First-principles data

B8CrNb (C2/m, #12)
functional: RPA@r²SCAN
ΔH_f: -0.1 eV atom⁻¹

Ti4Si3Ge (P2/m)
functional: DFT (r2SCAN)
ΔH_f: -0.5 eV atom⁻¹

CoCu4Pt2 (Immm, #71), (0 1 0) surface, 3.6 Å film
functional: DFT-PBEsol
theoretical energy gap: 0.0 eV

CdS3Se2Zn4 (Immm, #71)
functional: DFT-PBEsol
remark: doubtful: the cell and its end members may not have kept one structure
Cd5S3Se2–Zn5S3Se2 mixing energy (Immm endmembers as reference): 15.86 meV per atom

FePt5 (P-62m, #189), (10-10) surface, 8.2 Å film
functional: DFT-PBEsol
magnetic moment per atom: 0.8 μB per atom

Ge4S2SeTe (Pm, #6)
functional: DFT-PBEsol
S–neighbour distance averaged over the 6 closest atoms: 2.829 angstrom

TiMnRuAl (F-43m)
functional: rev-vdW-DF2
remark: doubtful: it includes the strain energy of another functional's geometry
ΔH_f: -0.5 eV atom⁻¹

VRuMo2O10 (P4), neutral O vacancy (next to 1 V), 28-atom cell, from the pure elements
functional: r²SCAN+rVV10
energy of formation: 3.3 eV

neptunium trichloride (NpCl3) (P63/m, #176)
functional: hybrid DFT (HSE06)
magnetic moment per atom: 1.0 μB per atom

LiMnO2 (Fddd), Mg substituting for Li, 1 in 8
functional: DFT (r2SCAN)
remark: doubtful
theoretical largest energy gap near the Fermi level: 0.463 eV

A15 Nb3Sn (Pm-3n)
functional: PBEsol+DMFT
largest screened d-shell local moment in the paramagnetic phase: 0.176 μB
largest instantaneous d-shell moment m_inst: 1.746 μB
quasiparticle mass enhancement: 1.129

Al4Ba2MgZn3 (P-4m2, #115), neutral zinc monovacancy (V_Zn) (4-fold site), 30-atom cell, from the pure elements
functional: DFT (r2SCAN)
energy of formation: 1.7 eV

Mn6NiPd (Pmm2, #25)
functional: PBEsol+DMFT
largest screened d-shell local moment in the paramagnetic phase: 1.135 μB
largest instantaneous d-shell moment m_inst: 2.354 μB
quasiparticle mass enhancement: 2.043

IrMo (P4/mmm, #123), (1 1 0) surface, 9.7 Å film
functional: DFT (r2SCAN)
average distance from each atom to its closest neighbor: 2.672 angstrom
film thickness measured between the outermost atomic centers: 7.614 angstrom
separation of the closest pair of atoms: 2.639 angstrom

AuCuPdSn2 (P3m1, #156), (11-20) surface, 8.8 Å film
functional: AM05
vacuum work function: 4.3 eV

Br2Hg5O4 (Ibam, #72)
functional: hybrid DFT (HSE06)
theoretical largest energy gap near the Fermi level: 1.147 eV
theoretical ε(lowest unoccupied) − ε(highest occupied): 1.147 eV

Cu11Ga3 (Pm, #6), neutral copper monovacancy (V_Cu) (site 3 of 6), 28-atom cell
functional: DFT-PBEsol
density of states N(E) averaged over approximately E_F ± 0.4 eV: 0.308 states/eV per atom

Ge2PdZr2 (C2/m, #12), silicon atom occupying a germanium lattice site (Si_Ge) (next to 1 Ge, 3 Pd and 5 Zr), 1 in 12
functional: DFT (r2SCAN)
lattice constant a: 10.40 angstrom
lattice constant b: 4.015 angstrom
c lattice constant: 9.693 angstrom
average distance from the dopant site to its 9 nearest neighbors: 2.678 angstrom
change in average atomic volume: -0.475 %

Mg2MnSe3 (Imm2), (100) surface, 6.3 Å film
functional: hybrid DFT (HSE06)
remark: not the ground state
largest atomic spin magnetic moment: 4.511 μB

blue gold (AuIn2)
functional: r²SCAN+SOC
atomic volume: 23 Å³/atom
experiment: volume 22.91 Å³/atom (diffraction)

hexagonal sodium phosphide, (10-10) surface, 12.8 Å film
functional: DFT-PBEsol
theoretical energy gap: 0.0 eV

TiCoSi (P-62m), Mg substituting for Ti, 11.1% Mg
functional: DFT (r2SCAN)
density of states N(E) averaged over approximately E_F ± 0.4 eV: 0.617 states/eV per atom

Al2GaInN4 (P3m1, #156), neutral indium monovacancy (V_In) (site 2 of 2), 48-atom cell, from the pure elements
functional: DFT-PBEsol
energy of formation: 5.6 eV

Y7LuC3N (R3m)
functional: DFT-PBEsol
density of states N(E) averaged over approximately E_F ± 0.4 eV: 0.794 states/eV per atom
Y8C3N–Lu8C3N mixing energy (R-3m endmembers as reference): 0.003 meV per atom

TiZnZr4 (P4/mmm, #123), (1 1 0) surface, 8.7 Å film
functional: SG4
density of states N(E) averaged over approximately E_F ± 0.2 eV: 1.523 states/eV per atom

Ge4HfTi6Zr (Amm2, #38)
functional: PET-OMAD-S (machine-learned potential)
Voigt–Reuss–Hill shear modulus: 56.84 GPa
isotropic Young's modulus in the Voigt–Reuss–Hill (VRH) scheme: 147.9 GPa
highest Γ-point phonon frequency of the simulation cell: 320.7 cm-1
ZrTi3Ge2–HfTi3Ge2 mixing energy (I4mm endmembers as reference): 0.083 meV per atom
ν_VRH: 0.301
v_L (polycrystal): 5.326 km/s

KO3Tc (P21/m, #11), (0 0 1) surface, 6.5 Å film
functional: DFT-PBEsol
valence band maximum below the vacuum level: 3.5 eV

Mn3Si4 (I4/mmm, #139), indium atom occupying a silicon lattice site (In_Si) (next to 8 Mn and 6 Si), 1 in 20
functional: DFT (r2SCAN)
remark: doubtful: the cells may be in different spin or electronic states, so their differences needn't come from the stated change
density of states N(E) averaged over approximately E_F ± 0.4 eV: 0.284 states/eV per atom
electron spin polarization in an energy window around E_F: -32.58 %
net μ_spin per cell: 5.153 μB
largest atomic spin magnetic moment: 1.725 μB

Ca2Ge2Mn (C2/m, #12)
functional: DFT-PBEsol
density of states N(E) averaged over approximately E_F ± 0.4 eV: 0.569 states/eV per atom
largest atomic spin magnetic moment: 3.157 μB

silica (SiO2) (P6322, #182), beryllium atom occupying a silicon lattice site (Be_Si), 1 in 12
functional: DD-RSH-CAM
remark: doubtful: the cell's symmetry or starting geometry may have kept it from a lower structure
theoretical largest energy gap near the Fermi level: 4.688 eV
theoretical ε(lowest unoccupied) − ε(highest occupied): 3.702 eV
largest atomic spin magnetic moment: 0.559 μB
experiment: undoped SiO2 (amorphous, fused silica): band gap 9.0 eV (298 K)

BaNiO5Yb2, film, in (100) orientation,, about 7 Å thick, with Mn for the outermost Ni
functional: PBEsol+SOC
remark: doubtful
vacuum work function: 2.3 eV

Nb2CuSi2 (Immm)
functional: DFT-PBEsol
ΔH_f: -0.6 eV atom⁻¹